Compound  Space group  Case  lab value  Method  Remark  Result
orthorhombic tin(II) sulfide (010) surface  Pnma  4.0 Å slab  SnS (Pnma): ionisation energy = 4.71 eV (single crystal, 300 K, XPS)  GGA-PBEsol  -  valence band maximum below the vacuum level 5.17 eV
GaBSb<sub>2</sub>  P3m1, trigonal  Zn-on-B substitution (site 1 of 2), substitution level 1/18  -  GGA-PBE  -  mean density of states in a window of roughly ±0.4 eV centred on E_F 0.080 states/eV per atom
Sn2S2SeTe  P3m1  neutral H interstitial, 36-atom cell, from the pure elements  -  LDA  doubtful: it includes the strain energy of another functional's geometry  E_form 0.06 eV
CrSi2-type tantalum digermanide (0001) surface  -  11.3 Å slab  -  GGA-PBE  -  mean density of states in a window of roughly ±0.2 eV centred on E_F 0.707 states/eV per atom
CsCl-type rhodium aluminide (110) surface  -  12.7 Å slab  -  GGA-PBE  -  work function Φ 4.89 eV
LiGaS2  I-42d  -  LiGaS2 (orthorhombic Pna21): band gap = 4.15 eV (single crystal, optical absorption)  HSE06@PBE  -  calculated band gap 4.03 eV
3R-tungsten disulphide  R3m  free-standing 2D crystal, 1L nanosheet  -  rVV10  -  E_vac − E_CBM 3.87 eV
tetragonal manganese gallium germanide (MnGaGe)  P4/nmm  (100) surface, 7.9 Å slab  -  GGA-PBE  -  calculated band gap 0.00 eV
Al2GaAs3  Imm2  (010) surface, 6.1 Å film  -  HSE06@PBE  -  calculated smallest valence-to-conduction band gap at the same k-point 1.406 eV
tetragonal KLi2PS4 (100) surface  I-42m  16.3 Å slab  -  GGA-PBE  -  E_vac − E_CBM 3.41 eV
orthorhombic Ga3As2Sb (010) surface  Imm2  6.3 Å slab  -  HSE06+D3(BJ)  -  calculated smallest valence-to-conduction band gap at the same k-point 1.372 eV
trigonal ordered In0.5Ga0.5Se  P3m1  free-standing 2D crystal, 1L nanosheet  -  r2SCAN+D3(BJ)  doubtful  valence band maximum below the vacuum level 6.30 eV
hexagonal zirconium molybdenum nitride (ZrMoN2)  P-6m2  (11-20) surface, 7.4 Å slab  -  GGA-PBEsol  -  specific surface energy 1.86 J/m²
cubic MgCNi3  Pm-3m  Li_Mg defect, 25% Li substitution  -  rVV10  doubtful  mean density of states in a window of roughly ±0.4 eV centred on E_F 0.666 states/eV per atom
ordered W0.5Mo0.5O2  -  free-standing 2D crystal  -  PBEsol+U  -  E_vac − E_CBM 5.53 eV
SnGeO4  Cmmm  (010) surface, 6.6 Å film  -  vdW-DF2  doubtful: it includes the strain energy of another functional's geometry  specific surface energy 0.78 J/m²
monoclinic NiAl7 intermetallic  C2/m  H_i⁰ defect, 32-atom simulation cell  -  LDA  -  mean density of states in a window of roughly ±0.4 eV centred on E_F 0.351 states/eV per atom
monoclinic hafnium platinum sulfide (HfPtS4)  P2/m  free-standing 2D crystal, 2L  -  GGA-PBEsol  -  calculated smallest valence-to-conduction band gap at the same k-point 1.111 eV
trigonal WMo2 intermetallic  P-3m1  (10-10) surface, 3.8 Å slab  -  LDA  -  mean density of states in a window of roughly ±0.2 eV centred on E_F 1.085 states/eV per atom
trigonal aluminum gallium phosphide (Al2GaP3)  P3m1  Pb_Al defect (site 2 of 2), 1/8 substitution  -  GGA-PBEsol  doubtful: it includes the strain energy of another functional's geometry  substitutional energy 2.50 eV
monoclinic Si5C3Ge2  C2  Vac_Si⁰ defect (site 2 of 3), pure-element reservoirs, 30-atom supercell  -  SevenNet-l3i5 (machine-learned potential)  -  E_form 1.16 eV
tetragonal LiAg2Cd intermetallic  P4/mmm  -  -  GGA-PBEsol  -  cell length a 3.205 angstrom; c-axis length 6.427 angstrom; mass per unit volume 8.428 g/cm3; average nearest-neighbor distance 2.735 angstrom; smallest interatomic separation 2.689 angstrom
Nb3Au  Pm-3n  -  -  AM05  -  mean density of states in a window of roughly ±0.4 eV centred on E_F 1.151 states/eV per atom
monoclinic lutetium orthoniobate (001) surface  P2/c  7.8 Å slab  -  SevenNet-l3i5 (machine-learned potential)  -  specific surface energy 0.80 J/m²
cubic nickel  Fm-3m  Pt_Ni defect, 1/27 substitution  -  PET-OMat-S (machine-learned potential)  -  substitutional energy -0.17 eV
Mg3HgS2Se2  Pmm2  neutral Se-on-Hg antisite, 32-atom cell  -  HSE06@PBE  -  calculated largest energy gap near the Fermi level 2.136 eV; calculated energy gap between occupied and unoccupied states 2.136 eV
tetragonal ordered Cs0.5K0.5Sn2Cl5  I422  -  -  r²SCAN  doubtful  effective mass of electrons 0.51 m₀
monoclinic W2MoS5Se  Cm  -  -  r2SCAN+D3(BJ)  -  mean interlayer distance 6.248 angstrom
wurtzite indium(III) arsenide  -  -  InAs (F-43m): formation enthalpy = -58.6 kJ/mol (298 K)  PET-MAD-S 1.6 (machine-learned potential)  -  formation energy from the elements -0.37 eV per atom
trigonal TiMo3C2Si2  P3m1  Fe_Mo defect (site 2 of 3), 16.7% Fe substitution  -  LDA  -  mean density of states in a window of roughly ±0.4 eV centred on E_F 0.513 states/eV per atom
tetragonal Ag2NiSn intermetallic  P4/nmm  (100) surface, 4.2 Å slab  -  GGA-PBEsol  -  work function Φ 4.32 eV
CuPt-ordered InAlP2  R3m  (11-20) surface, 10.0 Å film  -  r²SCAN  doubtful: it includes the strain energy of another functional's geometry  specific surface energy 0.82 J/m²